{"compound": "ScSbSeTe2", "system": "sheet", "method": "WC", "ionization potential [eV]": 5.20}
{"compound": "baddeleyite-type TiO2", "space_group": "P21/c", "system": "(001) surface, 12.3 Å film", "method": "DFT (r2SCAN)", "ionization potential [eV]": 7.97, "measured": "TiO2 (P42/mnm): ionisation energy = 7.36 eV (single crystal, (001) face, photoelectron spectroscopy)"}